Q: What does B3LYP give for rhombohedral Bi1 Sb3 Se3 Te3 (R3m) (ε_[100] = +0.8%, uniaxial)?
A: The calculated E_g^dir is 0.926 eV.

Q: What does PBE give for rhombohedral Mg2 S6 Ti1 Zr1 (R3) (ε_[11-20] = -2%, uniaxial)?
A: The calculated E_g^dir is 1.307 eV.

Q: What does GLLB-SC give for MgBeSe2 (P63mc)?
A: The calculated E_g^dir is 4.550 eV.

Task: estimate the PBE+D3(BJ) result for Ga5AlP4As2 (Cm).
Answer: calculated E_g^dir 1.356 eV

Q: What does HSE06@PBE give for monoclinic Ge2 Se1 Sn2 Te3 (Cm)?
A: The calculated E_g^dir is 0.700 eV.

Q: What does r2SCAN give for anatase TiO2 (I41/amd) (-3% biaxial strain in the (001) plane)?
A: The calculated E_g^dir is 3.127 eV.
In experiments on unstrained TiO2 (anatase, I41/amd), the smallest direct gap is 3.5 eV.

Task: estimate the HSE06@PBE result for rhombohedral Ba1 Cd1 O1 S1 (R3m).
Answer: calculated E_g^dir 2.679 eV

Q: What does PBEsol give for rhombohedral perovskite mercury titanate (R-3c) (ε_[1-100] = +1%, uniaxial)?
A: The calculated E_g^dir is 1.379 eV.

Q: What does GLLB-SC give for a freestanding sheet of Bi1 Sb1 Se3?
A: The calculated E_g^dir is 1.716 eV.

Task: estimate the HSE06 result for rock salt silver(I) bromide (Fm-3m) (biaxially strained by -0.5% in the (111) plane).
Answer: calculated E_g^dir 3.990 eV
When unstrained AgBr (phase not stated) is measured, the smallest direct gap is 4.44 eV (4.2 K, exciton peak plus binding energy, optical absorption).

Q: What does PBEsol give for open-framework Si (Si24) (Cmcm) (-2.25% biaxial strain in the (001) plane)?
A: The calculated E_g^dir is 0.417 eV.
Experimentally, unstrained Si (Cmcm) has a smallest direct gap of 1.51 eV (single crystal, optical absorption).

Task: estimate the HSE06@PBE result for Cs2Li2SiO4 (P-1) (-1.2% biaxial strain in the (100) plane).
Answer: calculated E_g^dir 5.670 eV